Calculated properties

Crystal; Space group; Case; Functional; Remark; Computed energy gap [eV]; measured
Ag7Cu; P4/mmm; (110) surface, 8.1 Å film; DFT-HSE06; -; 0.0; -
Ca3PdCu; -; (010) film, about 8 Å thick (on the ordered crystal's own axes); DFT-PBEsol; -; 0.0; -
ZrNi2Si2 (100) surface; I4/mmm, no. 139; 9.3-Å-thick slab; DFT-HSE06; -; 0.0; -
Ca3ZnAl3Sn2 (10-10) surface; P-62m, no. 189; 12.6-Å-thick slab; r2SCAN+SOC; -; 0.0; -
RuPt2Al4 (10-11) surface; R-3m, no. 166; 10.8-Å-thick slab; MS-PBEl; -; 0.0; -
Rb2AgRhCl6 (110) surface; Fm-3m, no. 225; 14.0-Å-thick slab; vdW-DF; -; 0.4; -
ordered K0.5Na0.5C (010) surface; Pnma, no. 62; 13.6-Å-thick slab; DFT-HSE06; -; 4.6; -
CdZn2SeTe2 (100) surface; I-4m2, no. 119; 10.7-Å-thick slab; DFT-HSE06; -; 2.1; -
Nb3WCN3; P3m1; (11-20) surface, 5.9 Å film; r2SCAN+D3(BJ)-ATM; -; 0.0; -
ordered SnS0.5Te0.5; Pmc2_1, no. 26; -; DFT-PBEsol; doubtful: the gap is so narrow that the bands may be crossed or inverted; 0.1; -
SnPtO4; Cmmm, no. 65; -; DFT-HSE06; -; 1.5; -
Sr2Cu (101) surface; I4/mcm, no. 140; 12.9-Å-thick slab; DFT-HSE06; -; 0.0; -
PtPd3Bi8; R-3, no. 148; -; DFT-r2SCAN; -; 0.0; -
Cu2HfSe2Te (110) surface; C2/m, no. 12; 3.8-Å-thick slab; DFT-HSE06; -; 2.0; -
MgZn2SSe2; I-4m2, no. 119; -; DFT-PBEsol; -; 1.8; -
GaAl4AsSb4; R3m, no. 160; -; DFT-HSE06; -; 0.4; -
InGa4ScN6; Pmm2; -; DFT-HSE06; -; 2.5; -
BaPdO3; C2/m, no. 12; -; mBJ; -; 2.6; -
TiNb2Mo3 (110) surface; P4/mmm, no. 123; 9.0-Å-thick slab; HSE03; -; 0.0; -
Ca6Mg2O; Fm-3m; (111) surface, 5.8 Å film; HISS; -; 0.0; -
Cu2GeTe3; Imm2; (010) surface, 18.8 Å film; DFT-PBEsol; -; 0.0; -
HgZn2SSe2 (010) surface; Cm, no. 8; 8.0-Å-thick slab; DFT (LDA); -; 1.3; -
indium(II) selenide (InSe); -; thin (001)-oriented layer, ~9 Å thick, outermost In replaced by Ga; DFT-PBEsol; -; 0.0; -
Ir2Pt2Cu3; P-1; -; DFT-HSE06; -; 0.0; -
Nb2WCrC2; P4mm; (110) surface, 11.1 Å film; HISS; -; 0.0; -
MgSnZn2O4; Cm, no. 8; -; HSE12; -; 2.6; -
BiInS3 (001) surface; Pnma, no. 62; 6.5-Å-thick slab; HISS; -; 3.0; BiInS3 (Pnma): band gap = 1.3 eV (film, 500 nm, optical absorption)
Pd2SnSe3 (0001) surface; P-3m1, no. 164; 10.0-Å-thick slab; DFT-PBEsol; -; 0.0; -
Mg2Pd3Sb (11-20) surface; P-3m1, no. 164; 9.1-Å-thick slab; HSEsol+SOC; -; 0.0; -
Cd2HgTe3 (110) surface; Cmc2_1, no. 36; 13.8-Å-thick slab; TASK; -; 1.9; -
molybdenum hemicarbide (Mo2C); Pnnm, no. 58; (001) slab, 10.5-Å-thick slab; DFT-HSE06; -; 0.0; bulk Mo2C (phase not stated): band gap = 0 eV (a metal, no gap)
BaIr (11-20) surface; R-3m, no. 166; 8.7-Å-thick slab; DFT-HSE06; -; 0.0; -